DFT results

formula, space group, case, experiment, functional, remark, result
KRbNa2S2, P4mm, -, -, PET-OMAD-S+D3(BJ) (machine-learned potential), without LO-TO splitting, ω_max(Γ) 246 cm^-1
stannite Ag2SnTe4Zn, -, -, -, r²SCAN, -, lattice parameter along the a axis 6.273 Å; c-axis lattice parameter 13.09 Å; crystallographic density Dx 5.869 g cm⁻³; mean nearest-neighbour (NN) spacing 2.718 Å
Fr2K2OCl2, I4/mmm, -, -, r²SCAN, doubtful, hole eff. mass (directional harmonic avg.) 1.777 m_0
rutile SnO2, P42/mnm, +1.2% uniaxial strain along [001], unstrained SnO2 (P42/mnm): volume = 11.91 Å³/atom (diffraction), LDA, -, mean atomic volume 12.0 Å³/atom